compound & space group & case & lab value & theory & result \\
\hline
TiNbCN & P3m1 & - & - & PBEsol & elastic stiffness constant C$_{13}$ 171.5 GPa; elastic stiffness constant C$_{33}$ 615.1 GPa; elastic stiffness constant C$_{44}$ 140.7 GPa; Drude ħω_p (rms average over x, y and z) 4.098 eV; unscreened plasma energy in the basal plane 4.124 eV; c-axis Drude plasma frequency 4.046 eV \\
MgZnO2 & P-6m2 & - & - & PBEsol & elastic stiffness constant C$_{13}$ 101.0 GPa; elastic stiffness constant C$_{33}$ 223.0 GPa; elastic stiffness constant C$_{44}$ 83.97 GPa; Poisson's ratio (Voigt–Reuss–Hill average) 0.339; speed of sound (longitudinal, polycrystalline) 6.862 km/s; shear sound speed (polycrystalline) 3.385 km/s \\
SrCdGe & P-6m2 & - & - & PBEsol & elastic stiffness constant C$_{13}$ 21.78 GPa; elastic stiffness constant C$_{33}$ 50.87 GPa; elastic stiffness constant C$_{44}$ 22.36 GPa; Drude ħω_p (rms average over x, y and z) 3.067 eV; unscreened plasma energy in the basal plane 3.210 eV; c-axis Drude plasma frequency 2.759 eV \\
CdGeN$_2$ & R$\bar{3}$m & - & - & PBEsol & elastic stiffness constant C$_{13}$ 98.75 GPa; elastic stiffness constant C$_{33}$ 359.8 GPa; elastic stiffness constant C$_{44}$ 46.41 GPa; Poisson's ratio (Voigt–Reuss–Hill average) 0.309; speed of sound (longitudinal, polycrystalline) 6.089 km/s; shear sound speed (polycrystalline) 3.201 km/s \\
α-MoB2 & P6/mmm & at 15 GPa & - & PBEsol & elastic stiffness constant C$_{13}$ 303.2 GPa; elastic stiffness constant C$_{33}$ 471.8 GPa; elastic stiffness constant C$_{44}$ 199.9 GPa; Poisson's ratio (Voigt–Reuss–Hill average) 0.284; speed of sound (longitudinal, polycrystalline) 8.993 km/s; shear sound speed (polycrystalline) 4.942 km/s \\
ScGaN2 & P3m1 & -1% biaxial strain in the (0001) plane & - & PBEsol & elastic stiffness constant C$_{13}$ 122.3 GPa; elastic stiffness constant C$_{33}$ 218.5 GPa; elastic stiffness constant C$_{44}$ 47.81 GPa; total energy per atom referenced to zero strain 2.102 meV/atom; half-trace of the in-plane stress tensor (compression negative) -2.425 GPa; Poisson's ratio (Voigt–Reuss–Hill average) 0.343 \\
GeSiC$_2$ & P$\bar{4}$m2 & under uniaxial strain of -1% in the [001] direction & - & PBEsol & elastic stiffness constant C$_{13}$ 134.7 GPa; elastic stiffness constant C$_{33}$ 345.8 GPa; elastic stiffness constant C$_{44}$ 215.9 GPa; total energy per atom referenced to zero strain 1.019 meV/atom; axial stress under uniaxial loading (tensile positive) -2.781 GPa; Poisson's ratio (Voigt–Reuss–Hill average) 0.182 \\
gallium aluminum phosphide GaAlP$_2$ & P$\bar{4}$m2 & +1% equibiaxial strain in (001) & - & PBEsol & elastic stiffness constant C$_{13}$ 61.54 GPa; elastic stiffness constant C$_{33}$ 123.1 GPa; elastic stiffness constant C$_{44}$ 62.87 GPa; total energy per atom referenced to zero strain 1.481 meV/atom; Poisson's ratio (Voigt–Reuss–Hill average) 0.253; speed of sound (longitudinal, polycrystalline) 6.780 km/s \\
AlB2-type YB$_2$ & P6/mmm & - & - & LDA & elastic stiffness constant C$_{13}$ 93.98 GPa; elastic stiffness constant C$_{33}$ 368.8 GPa; elastic stiffness constant C$_{44}$ 180.4 GPa; Poisson's ratio (Voigt–Reuss–Hill average) 0.148; speed of sound (longitudinal, polycrystalline) 8.741 km/s; shear sound speed (polycrystalline) 5.617 km/s \\
tetragonal InTlSe$_2$ & I4/mcm & - & C13 = 8.93 GPa (single crystal, ultrasonic pulse-echo overlap), C33 = 83.54 GPa (single crystal, ultrasonic pulse-echo overlap), C44 = 11.88 GPa (single crystal, ultrasonic pulse-echo overlap) & PBEsol & elastic stiffness constant C$_{13}$ 17.52 GPa; elastic stiffness constant C$_{33}$ 78.86 GPa; elastic stiffness constant C$_{44}$ 12.98 GPa; Poisson's ratio (Voigt–Reuss–Hill average) 0.288; speed of sound (longitudinal, polycrystalline) 2.616 km/s; shear sound speed (polycrystalline) 1.428 km/s \\
CuAl3 & R-3m & - & - & PBEsol & elastic stiffness constant C$_{13}$ 85.26 GPa; elastic stiffness constant C$_{33}$ 157.7 GPa; elastic stiffness constant C$_{44}$ 53.07 GPa; Poisson's ratio (Voigt–Reuss–Hill average) 0.324; speed of sound (longitudinal, polycrystalline) 6.074 km/s; shear sound speed (polycrystalline) 3.102 km/s \\
yttrium scandium gallium nitride YScGaN$_3$ & P3m1 & -1.5% equibiaxial strain in (0001) & - & PBEsol & elastic stiffness constant C$_{13}$ 111.0 GPa; elastic stiffness constant C$_{33}$ 413.0 GPa; elastic stiffness constant C$_{44}$ 83.61 GPa; total energy per atom referenced to zero strain 7.665 meV/atom; half-trace of the in-plane stress tensor (compression negative) -6.945 GPa; Poisson's ratio (Voigt–Reuss–Hill average) 0.307 \\
AlSrGeH & P3m1 & +1% equibiaxial strain in (0001) & - & PBEsol & elastic stiffness constant C$_{13}$ 21.04 GPa; elastic stiffness constant C$_{33}$ 57.15 GPa; elastic stiffness constant C$_{44}$ 42.39 GPa; total energy per atom referenced to zero strain 1.867 meV/atom; half-trace of the in-plane stress tensor (compression negative) 1.586 GPa; Poisson's ratio (Voigt–Reuss–Hill average) 0.170 \\
InBN$_2$ & P$\bar{4}$m2 & - & - & PBEsol & elastic stiffness constant C$_{13}$ 155.3 GPa; elastic stiffness constant C$_{33}$ 428.8 GPa; elastic stiffness constant C$_{44}$ 118.6 GPa; Poisson's ratio (Voigt–Reuss–Hill average) 0.279; speed of sound (longitudinal, polycrystalline) 7.591 km/s; shear sound speed (polycrystalline) 4.202 km/s \\
TiAgIr2 & P4/mmm & - & - & r2SCAN & elastic stiffness constant C$_{13}$ 199.3 GPa; elastic stiffness constant C$_{33}$ 336.0 GPa; elastic stiffness constant C$_{44}$ 144.3 GPa; Drude ħω_p (rms average over x, y and z) 4.289 eV; unscreened plasma energy in the basal plane 4.636 eV; c-axis Drude plasma frequency 3.493 eV \\
HgZn$_2$SSe$_2$ & I$\bar{4}$m2 & - & - & PBEsol & elastic stiffness constant C$_{13}$ 54.77 GPa; elastic stiffness constant C$_{33}$ 84.31 GPa; elastic stiffness constant C$_{44}$ 32.03 GPa; Poisson's ratio (Voigt–Reuss–Hill average) 0.337; speed of sound (longitudinal, polycrystalline) 3.920 km/s; shear sound speed (polycrystalline) 1.945 km/s \\